First-principles data

Crystal  Symmetry  System  observed  Method  Remark  Result
LaCeSb2Te2  P4mm, #99  -  -  DFT (PBEsol)  -  cell length a 4.339 Å; c-axis lattice parameter 9.253 Å; ρ 7.415 g/cm3; mean distance to the closest neighbouring atom 3.150 Å; shortest Ce nearest-neighbour distance 3.174 Å; distance from Ce to its farthest first-shell neighbor 3.304 Å
Hf2PbBaO6  Pmm2, #25  +2.4% [001] uniaxial strain  -  DFT (PBEsol)  -  cell length a 4.110 Å; unit-cell edge length b 8.212 Å; c-axis lattice parameter 4.247 Å; ρ 9.240 g/cm3; mean distance to the closest neighbouring atom 2.171 Å; shortest Ba nearest-neighbour distance 2.838 Å
GeSi2N4  Pm, #6  (001) biaxial strain, ε = -1%  -  DFT (PBE)  -  cell length a 7.732 Å; unit-cell edge length b 2.965 Å; c-axis lattice parameter 7.864 Å; ρ 3.899 g/cm3; mean distance to the closest neighbouring atom 1.758 Å; shortest Ge nearest-neighbour distance 1.819 Å
L10 NiFe  P4/mmm  +2% uniaxial strain along [001]  unstrained NiFe (tetrataenite, P4/mmm): a = 2.533, c = 3.582 Å (X-ray diffraction), density = 8.28 g/cm³  DFT (PBEsol)  -  cell length a 2.454 Å; c-axis lattice parameter 3.595 Å; ρ 8.782 g/cm3; mean distance to the closest neighbouring atom 2.454 Å; shortest Ni nearest-neighbour distance 2.454 Å; distance from Ni to its farthest first-shell neighbor 2.499 Å
LaYAl2O6  I-42m  -1.5% biaxial strain in the (001) plane  -  DFT (PBE)  -  cell length a 5.238 Å; c-axis lattice parameter 7.690 Å; ρ 5.948 g/cm3; mean distance to the closest neighbouring atom 2.004 Å; shortest Y nearest-neighbour distance 2.348 Å; distance from Y to its farthest first-shell neighbor 2.348 Å
PbO  -  2D form, uniaxial strain of +0.5% parallel to the shortest primitive vector  -  DFT (PBEsol)  -  cell length a 4.740 Å; unit-cell edge length b 5.516 Å; mean distance to the closest neighbouring atom 2.228 Å; geometric thickness (center to center of the outermost atoms) 2.709 Å; shortest O nearest-neighbour distance 2.228 Å; distance from O to its farthest first-shell neighbor 2.471 Å
Ru2Ge3  P-4c2  -  a = 5.709 Å (tetragonal Ru2Si3 type, x-ray diffraction); Ru2Ge3 (orthorhombic, Pbcn): density = 9.23 g/cm³  r2SCAN meta-GGA  -  cell length a 5.740 Å; c-axis lattice parameter 9.275 Å; ρ 9.130 g/cm3; mean distance to the closest neighbouring atom 2.413 Å
Al6CuIr  P-6m2, #187  P = 6 GPa  -  DFT (PBE)  -  cell length a 4.272 Å; c-axis lattice parameter 7.541 Å; ρ 5.820 g/cm3; mean distance to the closest neighbouring atom 2.467 Å; shortest Ir nearest-neighbour distance 2.466 Å; distance from Ir to its farthest first-shell neighbor 2.795 Å
PtHf4Si3  Pm, #6  (001) biaxial strain, ε = +4.5%  -  DFT (PBE)  -  cell length a 5.553 Å; unit-cell edge length b 3.982 Å; c-axis lattice parameter 6.764 Å; ρ 11.03 g/cm3; mean distance to the closest neighbouring atom 2.668 Å; shortest Hf nearest-neighbour distance 2.757 Å
Al3BN4  P3m1, #156  P = 6 GPa  -  DFT-LDA  -  cell length a 2.937 Å; c-axis lattice parameter 9.508 Å; ρ 3.455 g/cm3; mean distance to the closest neighbouring atom 1.732 Å; shortest B nearest-neighbour distance 1.501 Å; distance from B to its farthest first-shell neighbor 1.501 Å
Ba2Sc2MnO6  I4/mmm  -  -  DFT (PBEsol)  -  cell length a 3.676 Å; c-axis lattice parameter 23.72 Å; ρ 5.340 g/cm3; mean distance to the closest neighbouring atom 2.072 Å
Li2NaF3  Immm, #71  P = 6 GPa  -  DFT (PBEsol)  -  cell length a 2.868 Å; unit-cell edge length b 4.226 Å; c-axis lattice parameter 8.766 Å; ρ 2.934 g/cm3; mean distance to the closest neighbouring atom 1.970 Å; shortest Na nearest-neighbour distance 2.113 Å
MoWSiN  Pmm2, #25  +1% [010] uniaxial strain  -  DFT (PBE)  -  cell length a 2.804 Å; unit-cell edge length b 3.019 Å; c-axis lattice parameter 6.151 Å; ρ 10.27 g/cm3; mean distance to the closest neighbouring atom 2.279 Å; shortest Mo nearest-neighbour distance 2.190 Å
Ta2O5  Pmmn, #59  +2.25% [010] uniaxial strain  unstrained Ta2O5 (phase not stated): density = 8.2 g/cm³ (printed as specific gravity)  DFT (PBEsol)  -  cell length a 3.797 Å; unit-cell edge length b 13.31 Å; c-axis lattice parameter 3.865 Å; ρ 7.514 g/cm3; mean distance to the closest neighbouring atom 1.941 Å; shortest Ta nearest-neighbour distance 1.920 Å
Zn2MgSeTe2  Imm2, #44  -  -  DFT (PBEsol)  -  cell length a 4.253 Å; unit-cell edge length b 4.287 Å; c-axis lattice parameter 18.12 Å; ρ 4.919 g/cm3; mean distance to the closest neighbouring atom 2.574 Å; shortest Te nearest-neighbour distance 2.619 Å
ordered MoS0.5Se1.5  -  2D form, uniaxial strain of +1% in the sheet plane, transverse to the shortest primitive vector  -  DFT (PBEsol)  -  cell length a 3.228 Å; unit-cell edge length b 5.654 Å; mean distance to the closest neighbouring atom 2.455 Å; geometric thickness (center to center of the outermost atoms) 3.369 Å; shortest Se nearest-neighbour distance 2.510 Å; distance from Se to its farthest first-shell neighbor 2.530 Å
Y2NP  R-3m, #166  +1.6% [1-100] uniaxial strain  -  DFT (PBEsol)  -  cell length a 3.692 Å; c-axis lattice parameter 18.45 Å; ρ 5.152 g/cm3; mean distance to the closest neighbouring atom 2.553 Å; shortest Y nearest-neighbour distance 2.491 Å; distance from Y to its farthest first-shell neighbor 2.740 Å
ordered Sn0.2Si0.8  Cm, #8  -  -  DFT (PBE)  -  cell length a 13.35 Å; unit-cell edge length b 4.025 Å; c-axis lattice parameter 9.854 Å; ρ 3.325 g/cm3; mean distance to the closest neighbouring atom 2.409 Å; ∠(a, c) of the conventional cell 119.4 °
TiBa3O5  I4/mcm, #140  (110) biaxial strain, ε = -1%  -  DFT (PBE)  -  cell length a 7.422 Å; c-axis lattice parameter 11.86 Å; ρ 5.490 g/cm3; mean distance to the closest neighbouring atom 2.234 Å; shortest O nearest-neighbour distance 1.822 Å; distance from O to its farthest first-shell neighbor 2.965 Å
tetragonal SnF2  -  -  -  DFT (PBEsol)  doubtful  cell length a 5.049 Å
rock-salt FeO  -  -  a = 4.307 Å (wüstite, actual composition about Fe0.95O), density = 5.956 g/cm³ (wustite, X-ray density from cell volume, diffraction)  DFT (PBE)  -  cell length a 4.311 Å; ρ 5.957 g/cm3; mean distance to the closest neighbouring atom 2.155 Å; shortest Fe nearest-neighbour distance 2.155 Å; distance from Fe to its farthest first-shell neighbor 2.155 Å
ordered Sc0.5In0.25Al0.25N  P2/m, #10  (001) biaxial strain, ε = -1%  -  DFT-LDA  -  cell length a 5.254 Å; unit-cell edge length b 3.103 Å; c-axis lattice parameter 5.446 Å; ρ 5.705 g/cm3; mean distance to the closest neighbouring atom 2.150 Å; shortest Al nearest-neighbour distance 2.102 Å
NiSi2  Fm-3m, #225  (111) biaxial strain, ε = -1.5%  unstrained NiSi2 (Fm-3m): density = 4.8 g/cm³ (300 K); unstrained NiSi2 (cubic, Fm-3m): a = 5.406 Å  DFT (PBE)  -  cell length a 5.414 Å; ρ 4.811 g/cm3; mean distance to the closest neighbouring atom 2.337 Å; shortest Ni nearest-neighbour distance 2.337 Å; distance from Ni to its farthest first-shell neighbor 2.365 Å; εzz (z normal to the (111) plane) 1.311 %
WMo2S6  P3m1  -1% uniaxial strain along [11-20]  -  PBE+D3(BJ)  -  cell length a 3.151 Å; c-axis lattice parameter 18.05 Å; ρ 6.116 g/cm3; mean distance to the closest neighbouring atom 2.396 Å; shortest W nearest-neighbour distance 2.401 Å; distance from W to its farthest first-shell neighbor 2.410 Å
SnNi2LaGe  I4mm, #107  -  -  DFT (PBE)  -  cell length a 4.342 Å; c-axis lattice parameter 10.29 Å; ρ 7.667 g/cm3; mean distance to the closest neighbouring atom 2.585 Å
C11b WSi2  -  -  a = 3.211 Å, density = 9.75 g/cm³ (MoSi2 type (C11b), X-ray density)  DFT (PBEsol)  -  cell length a 3.202 Å; c-axis lattice parameter 7.816 Å; ρ 9.944 g/cm3; mean distance to the closest neighbouring atom 2.594 Å; minimum distance from W to any other atom 2.608 Å
Ti2TaMoAl12  P4/mmm  -  -  r2SCAN meta-GGA  -  cell length a 3.807 Å; c-axis lattice parameter 16.98 Å; ρ 4.701 g/cm3; mean distance to the closest neighbouring atom 2.692 Å; shortest Ta nearest-neighbour distance 2.692 Å; distance from Ta to its farthest first-shell neighbor 2.869 Å
Ni2Pd3CoFe2  Pmmm, #47  (100) biaxial strain, ε = +3%  -  DFT-LDA  -  cell length a 3.438 Å; unit-cell edge length b 3.818 Å; c-axis lattice parameter 7.449 Å; ρ 10.31 g/cm3; mean distance to the closest neighbouring atom 2.496 Å; shortest Pd nearest-neighbour distance 2.501 Å
TaRuIrCo  Pmmm  +2.4% uniaxial strain along [010]  -  DFT (PBE)  -  cell length a 3.759 Å; unit-cell edge length b 3.913 Å; c-axis lattice parameter 3.855 Å; ρ 15.62 g/cm3; mean distance to the closest neighbouring atom 2.692 Å; shortest Co nearest-neighbour distance 2.692 Å
Cd2Sn3MgO6  P4mm, #99  -  -  PBE+D3(BJ)  -  cell length a 3.997 Å; c-axis lattice parameter 12.24 Å; ρ 5.956 g/cm3; mean distance to the closest neighbouring atom 2.180 Å; shortest Sn nearest-neighbour distance 2.257 Å; distance from Sn to its farthest first-shell neighbor 2.288 Å
ReSnS3Se  P3m1, #156  P = 0.5 GPa  -  rVV10  -  cell length a 3.621 Å; c-axis lattice parameter 11.53 Å; ρ 6.090 g/cm3; mean distance to the closest neighbouring atom 2.547 Å; shortest Sn nearest-neighbour distance 2.592 Å; distance from Sn to its farthest first-shell neighbor 2.697 Å
Cr3SrO7  Pmmn, #59  -  -  PBE+U  -  cell length a 5.390 Å; unit-cell edge length b 10.70 Å; c-axis lattice parameter 5.332 Å